First-principles data

TiPdPtNiSi$_4$ [No. 6], 1/1 superlattice by PBE → mean bond length at the Pt site for 10-fold coordination 2.681 Å, mean bond length at the Pd site for 10-fold coordination 2.661 Å
WO$_3$ [No. 129] by PBEsol → atomic volume 14 Å³ per atom; vs experimental value: volume = 13.83 Å³/atom (diffraction)
Ta$_6$SnSb [No. 200], 1/1 superlattice by SCAN (remark: doubtful: it includes the strain energy of another functional's geometry) → formation energy from the elements -0.1 eV atom⁻¹
GaSe, sheet, two layers, turned 180°, Se over a hollow by HSE06 → computed bandgap 2.5 eV
6R-TaSe2 [R3m] by r2SCAN → DOS near E$_F$ (about ±0.4 eV) 0.517 states/eV per atom
CoPtNi [No. 156] by PBEsol → DOS near E$_F$ (about ±0.4 eV) 1.181 states/eV per atom, near-E$_F$ spin polarization -63.13 %, largest local spin magnetic moment μ$_{spin}$ 1.800 Bohr magnetons
CoCuAs$_4$ [No. 2] by MACE-MPA-0 (machine-learned potential) → atomic volume 18 Å³ per atom
SnMgGe2N4 [Cm] by r2SCAN → atomic volume 13 Å³ per atom
Ni$_3$SeS [No. 143], 3/3 superlattice by PBE → DOS near E$_F$ (about ±0.4 eV) 0.484 states/eV per atom
CaBrCl [No. 18], 2/2 superlattice by PBEsol → average electron effective mass 0.86 m0
ordered BaZr$_{0.5}$Ti$_{0.5}$O$_3$ [No. 123], 1/1 superlattice by PBEsol → atomic volume 14 Å³ per atom
Sb$_2$Te$_3$, nanosheet by HSE06 → electron affinity (EA) 4.1 eV